First-principles data

| Crystal | Symmetry | Case | Method | Remark | Result | observed |
|---|---|---|---|---|---|---|
| Mg2ZnS3 | P-3m1, No. 164 | (11-20) surface, 3.6 Å film | DFT-PBEsol | - | electron affinity (EA) 3.53 eV | - |
| Na2S | Pnma, No. 62 | - | MACE-MPA-0+D3(BJ) (machine-learned potential) | - | formation energy -1.17 eV atom⁻¹ | Na2S (Fm-3m): formation enthalpy = -365 kJ/mol (298 K, thermochemical tables) |
| B4AlSbAs4 | Cm, No. 8 | - | DFT-PBE | - | volume per atom 16.6 Å³/atom | - |
| Cd2SeTe | P3m1, No. 156 | (11-20) surface, 8.8 Å film | HSE06+D3(BJ) | - | electron affinity (EA) 3.57 eV | - |
| MnZnCl4 | C2/m | sheet, 2 layers | vdW-DF | doubtful | electron band mass 1.75 m_e | - |
| Al2GeSiO7 | Cm, No. 8 | - | rigid-ion Morse (force field) | - | volume per atom 10.3 Å³/atom | - |
| PbCdSSe | R3m, No. 160 | (11-20) surface, 10.6 Å film | DFT-PBE | - | electron affinity (EA) 3.58 eV | - |
| zinc-blende CdTe | F-43m | (110) surface, 9.1 Å film | DFT-PBE | - | VBM depth below vacuum 5.32 eV | ionisation energy = 5.8 eV ((110) face) |